{"compound": "Ca4AuGa3", "space_group": "Pmm2", "system": "substitutional platinum on the gold site, sublattice concentration 1/4", "method": "r²SCAN", "unit-cell edge length a [Å]": 4.168, "cell parameter along the b axis [Å]": 4.383, "cell length c [Å]": 11.27, "average distance from the impurity site to the 2 nearest atoms [Å]": 2.507, "change in cell volume per atom [%]": -0.356}
{"compound": "In2S3", "space_group": "R-3c", "system": "Cr substituting for In, 1 in 12", "method": "r²SCAN", "unit-cell edge length a [Å]": 6.557, "cell length c [Å]": 17.61, "average distance from the impurity site to the 6 nearest atoms [Å]": 2.462, "change in cell volume per atom [%]": -2.088}
{"compound": "CoNiAl", "space_group": "I41md", "system": "substitutional germanium on the aluminum site (next to 2 Al, 6 Co and 4 Ni), x_Ge = 25%", "method": "r²SCAN", "unit-cell edge length a [Å]": 3.531, "average distance from the impurity site to the 12 nearest atoms [Å]": 2.555, "change in cell volume per atom [%]": 0.382}
{"compound": "Zr3N2", "space_group": "Immm", "method": "r²SCAN", "unit-cell edge length a [Å]": 3.283, "cell parameter along the b axis [Å]": 4.511, "cell length c [Å]": 9.900}
{"compound": "LaAgO", "space_group": "P4/nmm", "system": "substitutional manganese on the silver site, sublattice concentration 1/8", "method": "r²SCAN", "unit-cell edge length a [Å]": 4.038, "cell length c [Å]": 7.909, "average distance from the impurity site to the 5 nearest atoms [Å]": 2.956, "change in cell volume per atom [%]": 0.536}
{"compound": "GaAlSb2", "space_group": "Pmm2", "method": "r²SCAN", "unit-cell edge length a [Å]": 4.358, "cell parameter along the b axis [Å]": 4.358, "cell length c [Å]": 18.43}
{"compound": "Mg3Zn5O8", "space_group": "R3m", "system": "substitutional yttrium on the magnesium site (site 3 of 3), sublattice concentration 1/9", "method": "r²SCAN", "unit-cell edge length a [Å]": 3.263, "cell length c [Å]": 63.14, "average distance from the impurity site to the 4 nearest atoms [Å]": 2.133, "change in cell volume per atom [%]": 2.707}
{"compound": "Ga6Te5Se", "system": "substitutional germanium on the gallium site (site 2 of 6) in a sheet, sublattice concentration 1/18", "method": "r²SCAN", "unit-cell edge length a [Å]": 4.099, "cell parameter along the b axis [Å]": 23.33, "separation of the outermost nuclei along the surface normal [Å]": 5.244, "average distance from the impurity site to the 4 nearest atoms [Å]": 2.604, "change in the in-plane area per atom [%]": 0.995}
{"compound": "Cu6TaNbSe8", "space_group": "F-43m", "system": "substitutional arsenic on the selenium site (next to 3 Cu and 1 Nb), x_As = 12.5%", "method": "r²SCAN", "unit-cell edge length a [Å]": 11.32, "average distance from the impurity site to the 4 nearest atoms [Å]": 2.433, "change in cell volume per atom [%]": -0.174}
{"compound": "CoPdGe2Si2", "space_group": "R3m", "method": "r²SCAN", "unit-cell edge length a [Å]": 3.951, "cell length c [Å]": 20.16, "D_calc [g cm⁻³]": 6.704, "nearest-neighbor distance averaged over all atoms [Å]": 2.377, "minimum distance between any two atoms [Å]": 2.315}
{"compound": "AlB3P3As", "space_group": "Pm", "system": "substitutional tellurium on the arsenic site, sublattice concentration 1/8", "method": "r²SCAN", "unit-cell edge length a [Å]": 5.690, "cell parameter along the b axis [Å]": 3.390, "cell length c [Å]": 5.996, "average distance from the impurity site to the 4 nearest atoms [Å]": 2.331, "change in cell volume per atom [%]": 0.977}
{"compound": "Cd2Hg2Se3Te", "space_group": "P3m1", "method": "r²SCAN", "unit-cell edge length a [Å]": 4.428, "cell length c [Å]": 14.49}
{"compound": "hexagonal Ti5Si3", "system": "substitutional tungsten on the titanium site (8-fold site), sublattice concentration 1/20", "method": "r²SCAN", "unit-cell edge length a [Å]": 7.442, "cell length c [Å]": 5.105, "average distance from the impurity site to the 8 nearest atoms [Å]": 2.597, "change in cell volume per atom [%]": -0.347}
{"compound": "Y2Ni4GeSb3", "space_group": "C222", "system": "substitutional palladium on the nickel site (site 2 of 3), sublattice concentration 1/12", "method": "GGA-PBEsol", "unit-cell edge length a [Å]": 6.040, "cell parameter along the b axis [Å]": 6.040, "cell length c [Å]": 9.902, "average distance from the impurity site to the 4 nearest atoms [Å]": 2.607, "change in cell volume per atom [%]": 1.119}
{"compound": "Bi2CuO4", "space_group": "P4/ncc", "method": "GGA-PBEsol", "remark": "not the ground state", "unit-cell edge length a [Å]": 8.373, "cell length c [Å]": 5.897, "experiment": "a = 8.488, c = 5.79 Å (diffraction)"}
{"compound": "Hf5Zr2N2", "space_group": "C2/m", "system": "substitutional boron on the nitrogen site, sublattice concentration 1/8", "method": "r²SCAN", "unit-cell edge length a [Å]": 10.27, "cell parameter along the b axis [Å]": 4.487, "cell length c [Å]": 7.252, "average distance from the impurity site to the 6 nearest atoms [Å]": 2.323, "change in cell volume per atom [%]": 1.111}
{"compound": "Mg2SiO4", "space_group": "P-3m1", "system": "Zn substituting for Mg (site 2 of 2), 1 in 12", "method": "HSE", "unit-cell edge length a [Å]": 5.951, "cell length c [Å]": 4.783, "average distance from the impurity site to the 6 nearest atoms [Å]": 2.105, "change in cell volume per atom [%]": 0.281}
{"compound": "Si11C", "space_group": "Pmm2", "system": "substitutional tin on the silicon site (site 5 of 7), sublattice concentration 1/44", "method": "r²SCAN", "unit-cell edge length a [Å]": 3.726, "cell parameter along the b axis [Å]": 11.28, "cell length c [Å]": 5.276, "average distance from the impurity site to the 4 nearest atoms [Å]": 2.515, "change in cell volume per atom [%]": 1.231}
{"compound": "Cu2MnZrS4", "space_group": "Fmm2", "method": "GGA-PBEsol", "unit-cell edge length a [Å]": 7.629, "cell parameter along the b axis [Å]": 7.646, "cell length c [Å]": 10.65}
{"compound": "Nb3Te", "space_group": "Pm-3n", "method": "r²SCAN", "unit-cell edge length a [Å]": 5.268, "experiment": "a = 5.261 Å"}
{"compound": "Ba2SrRuO6", "space_group": "I4/m", "system": "substitutional nitrogen on the oxygen site (6-fold site), sublattice concentration 1/24", "method": "r²SCAN", "remark": "not the ground state", "unit-cell edge length a [Å]": 5.981, "cell length c [Å]": 8.704, "mean shortest interatomic distance from the doping site [Å]": 1.700, "change in cell volume per atom [%]": 0.333}
{"compound": "Mn4Pd5Ag", "space_group": "P4/mmm", "system": "substitutional iron on the manganese site (next to 1 Ag, 5 Mn and 8 Pd), x_Fe = 25%", "method": "r²SCAN", "remark": "not the ground state", "unit-cell edge length a [Å]": 2.956, "cell length c [Å]": 17.22, "average distance from the impurity site to the 14 nearest atoms [Å]": 2.823, "change in cell volume per atom [%]": -1.333}
{"compound": "MnAl6", "space_group": "Cmcm", "system": "Mo substituting for Mn, 1 in 4", "method": "r²SCAN", "unit-cell edge length a [Å]": 7.535, "cell parameter along the b axis [Å]": 6.464, "cell length c [Å]": 8.829, "average distance from the impurity site to the 10 nearest atoms [Å]": 2.612, "change in cell volume per atom [%]": 2.770}
{"compound": "Mo4S2Se3Te3", "space_group": "P1", "method": "r2SCAN+D3(BJ)", "unit-cell edge length a [Å]": 3.351, "cell parameter along the b axis [Å]": 5.772, "cell length c [Å]": 13.87}
{"compound": "AgClBr2", "space_group": "C2/m", "method": "r²SCAN", "unit-cell edge length a [Å]": 7.349, "cell parameter along the b axis [Å]": 4.089, "cell length c [Å]": 7.435, "D_calc [g cm⁻³]": 4.512, "nearest-neighbor distance averaged over all atoms [Å]": 2.557, "average nearest-neighbor distance around Cl (CN = 2) [Å]": 2.465}
{"compound": "Ru4FeAl5", "space_group": "P4/mmm", "method": "r²SCAN", "unit-cell edge length a [Å]": 3.023, "cell length c [Å]": 14.44}
{"compound": "In6P4AsSb", "space_group": "P3m1", "method": "r²SCAN", "unit-cell edge length a [Å]": 4.264, "cell length c [Å]": 21.12}
{"compound": "Ba5Sr4Ca4", "space_group": "P-1", "method": "r²SCAN", "unit-cell edge length a [Å]": 4.983, "cell parameter along the b axis [Å]": 12.28, "cell length c [Å]": 12.28}
{"compound": "MgLaNi2Si2", "space_group": "C2/m", "system": "substitutional zinc on the nickel site, sublattice concentration 1/8", "method": "r²SCAN", "unit-cell edge length a [Å]": 7.114, "cell parameter along the b axis [Å]": 4.108, "cell length c [Å]": 7.044, "average distance from the impurity site to the 7 nearest atoms [Å]": 2.660, "change in cell volume per atom [%]": 1.172}
{"compound": "Rh3Zn", "space_group": "I4/mmm", "system": "substitutional indium on the zinc site, sublattice concentration 1/8", "method": "r²SCAN", "unit-cell edge length a [Å]": 3.812, "cell length c [Å]": 7.585, "average distance from the impurity site to the 12 nearest atoms [Å]": 2.737, "change in cell volume per atom [%]": 1.407}
{"compound": "In4GaAs3Sb2", "space_group": "R3m", "system": "substitutional germanium on the arsenic site (site 3 of 3), sublattice concentration 1/12", "method": "r²SCAN", "unit-cell edge length a [Å]": 4.369, "cell length c [Å]": 54.35, "average distance from the impurity site to the 4 nearest atoms [Å]": 2.562, "change in cell volume per atom [%]": -0.251}
{"compound": "Fe2Ni", "space_group": "Pnma", "method": "r²SCAN", "unit-cell edge length a [Å]": 5.131, "cell parameter along the b axis [Å]": 3.491, "cell length c [Å]": 7.664, "D_calc [g cm⁻³]": 8.245, "nearest-neighbor distance averaged over all atoms [Å]": 2.464, "minimum distance between any two atoms [Å]": 2.459}